DFT results

ScIn3N4 in Pc; PET-OMat-S (machine-learned potential); atomic volume: 15.7 Å³ per atom
hcp Mg, +2.25% [11-20] uniaxial strain; EAM (force field); atomic volume: 23.0 Å³ per atom; vs experiment: unstrained Mg (P63/mmc): volume 23.24 Å³/atom (diffraction)
K3Cu3As2 in R-3m, +3% biaxial strain in the (0001) plane; SevenNet-0 (machine-learned potential); strain energy per atom: 4.135 meV/atom; mean biaxial stress (tension positive): 0.797 GPa
ZnCdSe2 in P-4m2; DFT-PBEsol; shear sound speed (polycrystalline): 1.934 km/s; Debye characteristic temperature from elastic data: 220.6 K